Computed values

r2SCAN+SOC predicts that Sc6SbAs2Se3 (space group C2/m) has an enthalpy of formation of -1.67 eV atom⁻¹.
GGA-PBEsol predicts that CN2V3 (space group Amm2, #38) has an enthalpy of formation of -0.82 eV atom⁻¹.
r²SCAN predicts that C2N2S2Zn (space group P21/c, #14) (remark: doubtful: it includes the strain energy of another functional's geometry) has an enthalpy of formation of 0.06 eV atom⁻¹.
DFT-LDA predicts that CdSiSr2 (space group Amm2, #38) has an enthalpy of formation of -0.36 eV atom⁻¹.
HSE predicts that In3GaSb4 (space group P-4m2) has an enthalpy of formation of -0.22 eV atom⁻¹.
WC predicts that AgCuSn2 (space group P4/mmm) has an enthalpy of formation of 0.14 eV atom⁻¹.
HSE predicts that HfZr3Ni2 (space group P4mm) has an enthalpy of formation of -0.24 eV atom⁻¹.
GGA-PBEsol gives lanthanum silver oxysulfide (LaAgOS) (space group P4/nmm, #129) an enthalpy of formation of -2.07 eV atom⁻¹.
MS-B86bl predicts that KLiO4S (space group I-4, #82) has an enthalpy of formation of -1.83 eV atom⁻¹.
r2SCAN+SOC predicts that LiGaSnS4 (space group I-4) has an enthalpy of formation of -0.88 eV atom⁻¹.
PET-OMAD-S (machine-learned potential) gives BaS2Sn (space group Pm, #6) an enthalpy of formation of -1.33 eV atom⁻¹.
r²SCAN gives MoN4Nb2Ti (space group Pmm2, #25) an enthalpy of formation of -1.24 eV atom⁻¹.
r²SCAN predicts that O2SrTeZr (space group P4mm, #99) has an enthalpy of formation of -2.87 eV atom⁻¹.
AM05 predicts that NbSc4Si4V3 (space group I-42m, #121) (remark: doubtful: it includes the strain energy of another functional's geometry) has an enthalpy of formation of -0.66 eV atom⁻¹.
PET-OMat-S (machine-learned potential) predicts that B3BiP2 (space group P3m1, #156) has an enthalpy of formation of 0.23 eV atom⁻¹.
DFT-LDA predicts that RbTlSe (space group R3m) has an enthalpy of formation of -0.72 eV atom⁻¹.
GGA-PBEsol gives AsBi3Ge2Hg2 (space group C2, #5) an enthalpy of formation of 0.15 eV atom⁻¹.
Experimentally, Cu3Se2 (P-421m) has a formation enthalpy of -98.9 kJ/mol (powder, 298.15 K, calorimetry). N12 gives Cu3Se2 (space group R32, #155) an enthalpy of formation of -0.10 eV atom⁻¹.
BLYP gives FePtSi2 (space group P4/mmm, #123) (remark: doubtful: it includes the strain energy of another functional's geometry) an enthalpy of formation of 0.11 eV atom⁻¹.
GGA-PBEsol predicts that Cu2InPt (space group P4/mmm, #123) has an enthalpy of formation of -0.20 eV atom⁻¹.
GGA-PBEsol gives Al4CaO8Sr (space group Pm, #6) an enthalpy of formation of -3.09 eV atom⁻¹.
GGA-PBEsol predicts that MgCd2ZnSe4 (space group Cm) has an enthalpy of formation of -0.74 eV atom⁻¹.
HSE gives Mg3ZnGe4As8 (space group P1) an enthalpy of formation of -0.31 eV atom⁻¹.
PBEsol+D3(BJ) predicts that Cd4Hg2SeTe5 (space group P3m1, #156) (remark: doubtful: it includes the strain energy of another functional's geometry) has an enthalpy of formation of -0.19 eV atom⁻¹.